Computed values

wurtzite SiC (+2.4% shear strain between [11-20] and [1-100]) was studied in DSH, where its theoretical band gap equals 3.3 eV. In the lab, unstrained SiC (2H, P63mc) shows a band gap of 3.3 eV.
CsCu2Cl2I [P2_1/m] was studied in GW (G₀W₀@r2SCAN), where its theoretical band gap equals 3.5 eV.
Cs2PdCl4 [P4/mmm] was studied in LDA (VWN), where its theoretical band gap equals 1.7 eV.
wurtzite GaAs [P6_3mc] (-1% biaxial strain in the (11-20) plane) was studied in GGA-PBEsol, where its volume equals 22 Å³/atom. Experimentally, unstrained GaAs (F-43m) has a volume of 22.59 Å³/atom (diffraction).
Within r²SCAN, monoclinic CaC2-II is found to have an elastic Debye temperature of 384.9 K.
Mg2ZnCdTe4 [I-4] was studied in MACE-MPA-0 (machine-learned potential), where its shear modulus (Hill average) equals 13.60 GPa, its Young's modulus (Hill average) equals 36.27 GPa, its elastic constant C11 equals 46.87 GPa, its elastic constant C12 equals 30.59 GPa, its elastic constant C13 equals 31.04 GPa and its elastic constant C33 equals 46.98 GPa.
In2PSb [I-42d] was studied in GGA-PBEsol, where its shear modulus (Hill average) equals 25.52 GPa, its Young's modulus (Hill average) equals 65.97 GPa, its elastic constant C11 equals 75.91 GPa, its elastic constant C12 equals 41.31 GPa, its elastic constant C13 equals 41.97 GPa and its elastic constant C33 equals 74.41 GPa.
Lu2O2Se [P-3m1] was studied in r2SCAN+D3(BJ) (remark: doubtful: it includes the strain energy of another functional's geometry), where its formation energy equals -3.4 eV/atom.
SnGeS4 [P2_1] was studied in PET-MAD-S 1.6 (machine-learned potential), where its volume equals 27 Å³/atom.
Within GGA-PBEsol, Ti4B2PSe [P-6m2] is found to have an elastic constant C33 of 302.3 GPa, an elastic constant C44 of 151.4 GPa, a Poisson's ratio (Hill average) of 0.247, a longitudinal speed of sound in a polycrystal of 7.608 km/s, a transverse speed of sound in a polycrystal of 4.412 km/s and an elastic Debye temperature of 612.7 K.
Within r²SCAN, CoIrGe2 [Pmn2_1] is found to have a density of states within about 0.4 eV of the Fermi level of 0.693 states/eV per atom, a highest zone-centre vibration of the computed cell of 286.7 cm⁻¹ and an energy of mixing from CoGe and IrGe in the Pnma structure of 11.90 meV/atom.
Ag2HgGeSe2Te2 [Fmm2] (-3% uniaxial strain along [100]) was studied in GGA-PBEsol, where its volume equals 28 Å³/atom.